Calculated properties

With r2SCAN+D4, we obtain for zinc-blende boron phosphide (F-43m) a hole eff. mass (directional harmonic avg.) of 0.267 m_e.
Calculations on gamma-CuTi-type TiAg with SCAN yield a density of states within about 0.2 eV of the Fermi energy of 0.381 states/eV per atom and an average band velocity magnitude at E_F of 4.714 10⁵ m/s.
Calculations on RuWMo2 (Fm-3m) with r²SCAN (remark: without LO-TO splitting) yield a highest optical phonon frequency at Γ of 183 cm⁻¹.
Calculations on nitratine (sodium nitrate) (R-3c) with r²SCAN yield an average volume per atom of 12.0 Å^3/atom. Measurements on it find a volume of 12.50 Å³/atom (diffraction).